Task: estimate the r²SCAN+D4 result for YAl2 (space group Fd-3m).
Answer: single-crystal elastic constant C33 194 GPa, single-crystal elastic constant C44 64.5 GPa and single-crystal elastic constant C66 64.5 GPa

Q: What does r²SCAN+D3 give for euclase (BeAlSiO5H)?
A: The cell length a is 4.618 Å, the cell length b is 14.270 Å, the c lattice constant is 4.765 Å and the angle β between lattice vectors a and c is 100.22 degrees.
As measured, it has c = 4.633 Å (euclase, monoclinic, single crystal, 300 K, P21/a setting, single-crystal XRD, on the paper's own axes).

Q: What does B3LYP give for yttrium gallium garnet (Y3Ga5O12)?
A: The G_iso is 88.3 GPa, the Young's modulus (isotropic average) is 224 GPa, the isotropic Poisson's ratio is 0.271, the single-crystal elastic constant C11 is 272 GPa, the single-crystal elastic constant C12 is 110 GPa and the single-crystal elastic constant C13 is 110 GPa.
As measured, Y3Ga5O12 (Ia-3d) has a shear modulus of 92 GPa (garnet, single crystal, average from measured elastic constants, Brillouin scattering), a Young's modulus of 235 GPa (garnet, single crystal, average from measured elastic constants, Brillouin scattering), a Poisson's ratio of 0.28 (garnet, single crystal, average from measured elastic constants, Brillouin scattering), a C11 of 290 GPa (garnet) and a C12 of 117.3 GPa (ultrasonic velocities).

Q: What does GGA-PBE give for LiAl(PO4)(OH) (space group P-1)?
A: The cell length a is 5.083 Å, the cell length b is 5.258 Å, the c lattice constant is 7.125 Å, the interaxial angle alpha is 106.53 degrees, the angle β between lattice vectors a and c is 109.15 degrees and the unit cell angle ∠(a, b) is 98.06 degrees.
Experiment gives it a = 5.18, b = 7.15, c = 5.04 Å (triclinic montebrasite, structure determination from earlier work, on the paper's own axes).

Task: estimate the SCAN result for rock-salt LaN (space group Fm-3m).
Answer: cell length a 5.295 Å
When it is measured, a = 5.28 Å (rock-salt).

Q: What does optB88-vdW give for tetragonal Pb2CsBr5 (space group I4/mcm)?
A: The G_iso is 10.6 GPa, the Young's modulus (isotropic average) is 26.7 GPa, the isotropic Poisson's ratio is 0.262, the single-crystal elastic constant C11 is 37.2 GPa, the single-crystal elastic constant C12 is 22.6 GPa and the single-crystal elastic constant C13 is 10.4 GPa.

Task: estimate the RPBE result for chalcopyrite AgFeSe2 (space group I-42d).
Answer: Fe spin moment 3.22 μB

Q: What does vdW-DF-cx give for scheelite-type barium tungstate (space group I4_1/a)?
A: The single-crystal elastic constant C33 is 82.9 GPa, the single-crystal elastic constant C44 is 27.8 GPa and the single-crystal elastic constant C66 is 36.7 GPa.

Q: What does DFT-LDA give for LuNiC2 (space group Amm2)?
A: The enthalpy of formation is -0.41 eV atom⁻¹.

Q: What does PBE0 give for geikielite (magnesium titanate) (space group R-3)?
A: The incompressibility is 181 GPa.
Measurements on it find a bulk modulus of 161 GPa (single crystal, high-pressure single-crystal X-ray diffraction).

Q: What does vdW-DF3-opt2 give for chalcopyrite MgSiP2 (space group I-42d)?
A: The cell length a is 5.727 Å and the c lattice constant is 10.200 Å.
In the lab, MgSiP2 (I-42d) shows a = 5.721 Å (chalcopyrite, 298 K).

Task: estimate the CAM-B3LYP result for chalcopyrite CdSiAs2 (space group I-42d) (on the r2SCAN structure).
Answer: calculated minimum direct energy gap 3.71 eV
Measurements on it find a band gap of 1.55 eV (chalcopyrite).

Q: What does rev-vdW-DF2 give for cubic perovskite TlMnCl3 (space group Pm-3m)?
A: The cell length a is 4.970 Å.
Experimentally, it has a = 5.025 Å (X-ray powder photographs).

Q: What does r²SCAN0 give for orthorhombic lithium metasilicate (space group Cmc2_1) (single point on the r2SCAN geometry)?
A: The calculated minimum direct energy gap is 8.66 eV.

Q: What does optB88-vdW give for SmRh2 (space group Fd-3m) (remark: 4f moments left out)?
A: The net spin moment is 0.00 μ_B/atom.
When it is measured, the saturation moment per atom is 0.11 μB (polycrystal, 2 K, vibrating sample magnetometry at 5 T).

Task: estimate the CAM-B3LYP result for InVO4 (space group Cmcm) (on the r2SCAN structure).
Answer: calculated minimum direct energy gap 7.85 eV

Task: estimate the HSE06+D3 result for brucite Mg(OH)2 (space group P-3m1).
Answer: electronic contribution to the dielectric constant 2.47
Measurements on Mg(OH)2 (P-3m1) find an electronic permittivity of 2.5 (brucite, single crystal, along c, square of measured refractive index).

Q: What does GGA-PBE give for LaNi12B6 (space group Cmc21)?
A: The net spin moment is 0.00 μ_B/atom.

Q: What does GGA-PBEsol give for orthorhombic KV2O13I3 (space group Ima2)?
A: The calculated minimum direct energy gap is 1.42 eV.

Q: What does G0W0 and the Bethe-Salpeter equation, for the lowest exciton, which may be dark or indirect give for SnNb2O6 (space group C2/c) (on the r2SCAN structure) (remark: estimated for the indirect exciton, with the direct one at 2.93 eV)?
A: The calculated Eg (optical) is 2.80 eV.
In the lab, it shows a band gap of 2.3 eV.

Task: estimate the revPBE+D3 result for YAG (YAG) (space group Ia-3d).
Answer: single-crystal elastic constant C33 314 GPa, single-crystal elastic constant C44 107 GPa and single-crystal elastic constant C66 107 GPa
In experiments on it, the C44 is 115 GPa (ultrasonic velocities).

Task: estimate the vdW-DF3-opt2 result for monoclinic Li6Rb5B11O22 (space group C2).
Answer: volume per atom 12.3 Å³/atom
Measurements on it find a volume of 12.34 Å³/atom (153 K, diffraction).

Q: What does PBE+D3 give for tetragonal cerium vanadate (space group I4_1/amd)?
A: The volume per atom is 14.3 Å³/atom.
Experiment gives CeVO4 (I41/amd) a volume of 14.73 Å³/atom (diffraction).

Q: What does HSEsol give for AlB2-type zirconium diboride?
A: The enthalpy of formation is -1.15 eV atom⁻¹.
Measurements on it find a formation enthalpy of -78 kcal/mol (single crystal, 298.15 K).

Task: estimate the PBE0 result for Tl3AsSe3 (space group R3m) (on the r2SCAN+rVV10 structure).
Answer: calculated band-gap energy 1.62 eV
Measurements on it find a band gap of 1.3 eV.

Q: What does r²SCAN+D4 give for perovskite calcium stannate?
A: The calculated minimum direct energy gap is 3.44 eV.

Task: estimate the rev-vdW-DF2 result for CdI2-type MgI2 (space group P-3m1).
Answer: enthalpy of formation -1.09 eV atom⁻¹
When MgI2 (P-3m1) is measured, the formation enthalpy is -364 kJ/mol (trigonal).

Task: estimate the r²SCANh result for CsCl-type FeTi.
Answer: volume per atom 14.2 Å³/atom
Experiment gives it a volume of 13.18 Å³/atom (diffraction).

Task: estimate the PBE+U result for sulvanite VCu3S4 (space group P-43m) (remark: the highest polar mode's).
Answer: frequency of the q = 0 transverse optical mode 436 cm^-1

Task: estimate the vdW-DF3-opt2 result for CeB6 (space group Pm-3m).
Answer: incompressibility 176 GPa
Experiment gives it a bulk modulus of 166 GPa (CaB6 type).

Task: estimate the r²SCANh result for alpha-sodium thioantimonate (remark: the highest polar mode's).
Answer: frequency of the q = 0 transverse optical mode 400 cm^-1

Task: estimate the HSE result for monoclinic sodium iridate (space group C2/m) (remark: the highest polar mode's).
Answer: frequency of the q = 0 transverse optical mode 582 cm^-1